Computed values

[DD-r2SCANH] AgTe (space group Pnma, #62), r2SCAN-optimized structure (remark: without spin–orbit coupling, which may invert its bands): calculated band gap = 0.77 eV; vs expt.: band gap = 0.73 eV (orthorhombic)
[r2SCANh] CaZn2P2 (space group P-3m1, #164), r2SCAN-optimized structure: calculated band gap = 1.60 eV
[B3LYP] double perovskite Sr2YbNbO6: calculated band gap = 4.59 eV
[HSE06] pyrite CoS2: calculated band gap = 0.13 eV; vs expt.: band gap = 0 eV (a metal, no gap)
[BEEF-vdW] zinc-blende BeSe (space group F-43m, #216): calculated band gap = 2.89 eV; vs expt.: band gap = 4.2 eV
[r²SCAN] ZnBr2 (space group I41/acd, #142): calculated band gap = 3.96 eV
[HSE06] Ca12Al14O33 (space group I-4, #82), r2SCAN-optimized structure: calculated band gap = 3.18 eV; vs expt.: Ca12Al14O33 (I-43d): band gap = 7.0 eV (stoichiometric insulating C12A7, approximate)
[PBE0] Tl2O (space group R-3m, #166): calculated band gap = 1.67 eV
[DD-RSH-CAM with spin-orbit coupling] M'-YTaO4 (space group P2/c, #13), r2SCAN-optimized structure: calculated band gap = 6.92 eV; vs expt.: band gap = 5.1 eV (powder, absorption edge and luminescence excitation)
[vdW-DF-cx] Sr2Bi2O5 (space group Pnma, #62): calculated band gap = 2.26 eV
[BLYP] Eu2W3O12 (space group C2/c, #15): calculated band gap = 0.00 eV
[G₀W₀@r2SCAN, plus r2SCAN's shift by spin-orbit coupling] Sn2P2S6 (space group Pc, #7), r2SCAN-optimized structure: calculated band gap = 3.22 eV